Simulation summary

## Ag1 Cl6 Na1 Np1 [No. 163]
r2SCAN+U results
V/N: 26.9 A^3/atom

## C16H4AgCl4N8 [No. 88]
r2SCAN+rVV10 results
ΔHf: 0.19 eV per atom

## Ba4 P2 Se1 [No. 141]
r2SCAN+rVV10 results
theoretical energy gap: 1.02 eV

## C2 Ca1 Cr1 Fe1 [No. 119]
r²SCAN results
Vzz at the Ca nucleus: -2.59 ×10²¹ V/m²
(Vxx − Vyy)/Vzz at the Ca site: 0.00
Ca quadrupolar coupling constant CQ (absolute value): 2.55 MHz
highest zero-field quadrupole resonance frequency of the Ca nuclei: 0.547 MHz
Vzz at the Cr nucleus: 7.36 ×10²¹ V/m²
(Vxx − Vyy)/Vzz at the Cr site: 0.00

## Dy1 Ir1 Si1 [No. 62]
r²SCAN results
Vzz at the Si nucleus: 1.84 ×10²¹ V/m²
(Vxx − Vyy)/Vzz at the Si site: 0.05

## La2CrVS6 [P21/c]
r²SCAN results
on-site magnetic moment m_Cr: 2.78 μ_B
on-site magnetic moment m_V: 1.69 μ_B

## C3H7O8Yb [No. 2]
r2SCAN+rVV10 results
nearest-neighbour H–O distance: 0.99 angstrom
nearest-neighbour H–C distance: 1.09 angstrom
nearest-neighbour C–O distance: 1.26 angstrom
nearest-neighbour Yb–O distance: 2.25 angstrom

## SrLaCuSi3 [Fmmm]
r²SCAN results
R(450 nm): 41 %
R(550 nm): 44 %
R(633 nm): 43 %
R(650 nm): 43 %

## Cu1 O3 Sr2 [No. 71]
HSE results
theoretical energy gap: 3.13 eV
lab value: band gap = 1.5 eV (single-chain cuprate)

## Ir2 W1 [No. 63], Mössbauer hyperfine parameters of 193Ir
r²SCAN results
site-averaged isomer shift δIS (rel. to Ir metal): 0.52 mm/s

## Co1 Ga2 Y8 [No. 12]
r²SCAN results
elastic stiffness C11: 73.9 GPa
elastic stiffness C12: 34.4 GPa
elastic stiffness C13: 38.4 GPa
elastic stiffness C22: 83.9 GPa
elastic stiffness C23: 39.0 GPa
elastic stiffness C33: 78.0 GPa

## Hf1 Mg2 S4 [No. 91]
r²SCAN results
theoretical smallest valence-to-conduction band separation at the same k-point: 2.14 eV
theoretical E_gap with SO coupling: 2.10 eV

## O16 P3 V1 Zn6 [No. 1]
r²SCAN results
nearest-neighbour P–O distance: 1.51 angstrom
nearest-neighbour V–O distance: 1.66 angstrom
nearest-neighbour Zn–O distance: 1.90 angstrom

## Rh7 Sn1 [No. 225]
r²SCAN results
Vzz at the Sn nucleus: 0.00 ×10²¹ V/m²

## Ba3 Mn1 O9 Ti2 [No. 186]
r2SCAN+U results
max. atomic-sphere spin moment ms: 2.60 μ_B
energy by which the best altermagnetic configuration is favored over the best non-altermagnetic one: -2.9 meV per magnetic atom

## Hf1 Mn1 Ta1 [No. 74]
r²SCAN results
worst-axis ρ0λ: 18.6 ×10⁻¹⁶ Ω m²
charge-current spin polarization Pj: 25 %

## Zn2FeIrO6 [P21/c]
r2SCAN+U results
μ_0M_s: 0.35 T
spin polarisation at the Fermi level: 100 %

## Zr2Co3Pt3 [Pmmm]
r²SCAN results
magnitude of the Zr spin magnetic moment with spin-orbit coupling: 0.24 μ_B
total spin moment M_spin with spin–orbit coupling (SOC): 2.76 μB per formula unit

## B1 Li1 P2 Rb2 [No. 12]
r2SCAN+rVV10 results
average Bader volume of Rb: 29.0 Å^3
average Bader volume of Li: 4.3 Å^3
average Bader volume of B: 18.4 Å^3
average Bader volume of P: 38.1 Å^3

## Co4 Rh3 [No. 139]
r²SCAN results
μ_0M_s: 1.40 T
spin polarisation at the Fermi level: -58 %

## Ca1 La2 Ru1 Y1 [No. 123]
r²SCAN results
R(450 nm): 50 %
R(550 nm): 49 %
R(633 nm): 53 %
R(650 nm): 55 %

## Cu2 Sn3 Y2 [No. 63]
r²SCAN results
optical dielectric constant (real part, 633 nm): 3.5
imaginary part of the relative permittivity at 633 nm: 25

## Mg5 Sr2 Zn5 [No. 47]
r²SCAN results
ε2^inter(0.5 eV): 45
ε2^inter(0.75 eV): 17
ε2^inter(1 eV): 21
ε2^inter(1.25 eV): 33
ε2^inter(1.5 eV): 31
ε2^inter(2 eV): 18

## Ca1 Ce1 H6 Re1 [No. 216]
r²SCAN results
average Bader volume of Ca: 13.1 Å^3
average Bader volume of Ce: 19.9 Å^3
average Bader volume of Re: 18.3 Å^3
average Bader volume of H: 8.0 Å^3